Computed values

In the lab, Mn5O8 (C2/m) shows an ordered moment of 3.8 μB (for Mn, 9 K, neutron powder diffraction). Calculations on Mn5O8 (space group C2/m) with hybrid DFT (HSE06) yield a maximum local spin moment of 3.914 μB.
With WC, we obtain for tetragonal Na$_4$Li$_2$MnCl$_8$ (space group I4/mmm) a maximum local spin moment of 4.370 μB.
Calculations on the rutile vanadium(IV) oxide (001) surface (thickness t = 4.2 Å) with PBE+U yield a maximum local spin moment of 1.119 μB.
Calculations on a W-on-Ta substitution in orthorhombic Al$_2$TaNbO$_8$ (space group Pnc2) (substitution level 1/4) with DFT (PBE) (remark: doubtful: differences from other cells or methods may come from unequal k-meshes, smearings or other settings) yield a maximum local spin moment of 0.312 μB.
With RPBE+D3, we obtain for the neutral P vacancy (site 8 of 8) in rhombohedral ordered Ga$_{0.125}$Al$_{0.875}$P (space group R3m) (supercell of 48 atoms) a maximum local spin moment of 0.071 μB.
With DFT-LDA, we obtain for a sheet of MnBi2Se2Te2 (space group R-3m) (2 layers) a maximum local spin moment of 4.359 μB.
With rSCAN, we obtain for tetragonal VCr$_2$O$_6$ (space group P4$_2$/mnm) a maximum local spin moment of 2.395 μB.
Calculations on an isolated sheet of orthorhombic Cr$_3$AlO$_4$Cl$_4$ (space group Amm2) (1-layer slab) with DFT-LDA yield a maximum local spin moment of 3.052 μB.
Calculations on a sheet of GeCrTe3 with DFT (r2SCAN) yield a maximum local spin moment of 3.048 μB.
With DFT (PBE), we obtain for cubic VNiSi (space group F$\bar{4}$3m) a maximum local spin moment of 0.699 μB.
With DFT (PBE), we obtain for the neutral Nb vacancy (site 1 of 2) in tetragonal K$_3$TaNb$_2$O$_9$ (space group P4mm) (supercell of 30 atoms) a maximum local spin moment of 0.579 μB.
Calculations on the (11$\bar{2}$0) surface of rhombohedral CuCrS$_2$ (copper chromium disulfide) (space group R3m) (thickness t = 5.2 Å) with DFT (PBEsol) yield a maximum local spin moment of 3.005 μB.
With HSE03, we obtain for Cs3V2CrF12 (space group Amm2) a maximum local spin moment of 2.379 μB.
Calculations on an In-on-Pb substitution (4-fold site) in orthorhombic lead hafnium oxide (space group Pbam) (substitution level 1/8) with DFT (PBE) yield a maximum local spin moment of 0.674 μB.
Calculations on Suzuki-type Na$_6$MnCl$_8$ with DFT (PBE) yield a maximum local spin moment of 4.396 μB.
Calculations on rhombohedral MnSe (manganese monoselenide) (space group R$\bar{3}$m) with DFT (PBEsol) yield a maximum local spin moment of 4.080 μB.
With DFT (PBE), we obtain for P substituting for O (next to 2 Al and 1 Sn) in Ga2Al2SnO8 (space group C2/m) (6.25% P) a maximum local spin moment of 0.359 μB.
Calculations on the (100) surface of orthorhombic YCrO$_3$ (yttrium orthochromite) (space group Pnma) (thickness t = 11.1 Å) with DFT (PBEsol) (remark: not the ground state) yield a maximum local spin moment of 2.213 μB.
Experiment gives GdAlO3 (Pnma) an ordered moment of 6.1 μB (for Gd, below 0.83 of the Néel temperature, neutron diffraction). With DFT (PBE), we obtain for rhombohedral GdAlO$_3$ (gadolinium orthoaluminate) (space group R$\bar{3}$c) a maximum local spin moment of 6.779 μB.
Calculations on a Sn-on-Al substitution (site 2 of 3) in rhombohedral ordered Ga$_{0.5}$Al$_{1.5}$O$_3$ (space group R3) (8.33% Sn substitution) with PBE+D3(BJ) yield a maximum local spin moment of 0.695 μB.
Calculations on the tetragonal TiTaO$_4$ (110) surface (space group I4$_1$md) (thickness t = 9.5 Å) with HSEsol yield a maximum local spin moment of 0.642 μB.
Calculations on Mn2SeTe (space group P-6m2) with DFT (PBEsol) yield a maximum local spin moment of 3.769 μB.
Experimentally, MnBi2Se4 (C2/m) has an ordered moment of 3.45 μB (single crystal, for Mn, 4.2 K, single-crystal neutron diffraction). With DFT-LDA, we obtain for triclinic MnBi$_2$Se$_4$ (space group P$\bar{1}$) (remark: not the ground state) a maximum local spin moment of 4.631 μB.
When NaFeAs (P4/nmm) is measured, the ordered moment is 0.17 μB (for Fe). Calculations on tetragonal NaFeAs (sodium iron arsenide) (space group P4/nmm) with WC yield a maximum local spin moment of 2.106 μB.
Calculations on rhombohedral GeCr$_2$SiTe$_6$ (space group R3) with DFT (PBEsol) yield a maximum local spin moment of 3.603 μB.
Calculations on InFeO3 (space group R32) with vdW-DF yield a maximum local spin moment of 3.812 μB.
Calculations on the rutile manganous fluoride (001) surface (space group P4$_2$/mnm) (thickness t = 5.0 Å) with WC (remark: not the ground state) yield a maximum local spin moment of 4.478 μB.
Calculations on a Bi-on-S substitution (site 2 of 2) in hexagonal WSeS (tungsten sulfide selenide) (space group P$\bar{6}$m2) (substitution level 1/12) with vdW-DF yield a maximum local spin moment of 0.242 μB.
Experiment gives CrCl3 (R-3) an ordered moment of 2.86 μB (for Cr, at 5.5 K, by neutron diffraction, on a single crystal). With DFT-LDA, we obtain for rhombohedral chromic chloride (space group R$\bar{3}$) a maximum local spin moment of 2.693 μB.
With DFT (PBE), we obtain for the neutral Ge vacancy in cubic Ge$_3$N$_4$ (trigermanium tetranitride) (space group I$\bar{4}$3d) (supercell of 28 atoms) (remark: doubtful) a maximum local spin moment of 0.257 μB.
Calculations on a sheet of MnPS3 (space group C2/m) (1 layer) with r2SCAN+rVV10 (remark: not the ground state) yield a maximum local spin moment of 4.425 μB.
With r2SCAN+D3(BJ)-ATM, we obtain for the neutral As vacancy (site 2 of 5) in trigonal In$_6$PAs$_5$ (space group P3m1) (supercell of 36 atoms) a maximum local spin moment of 0.063 μB.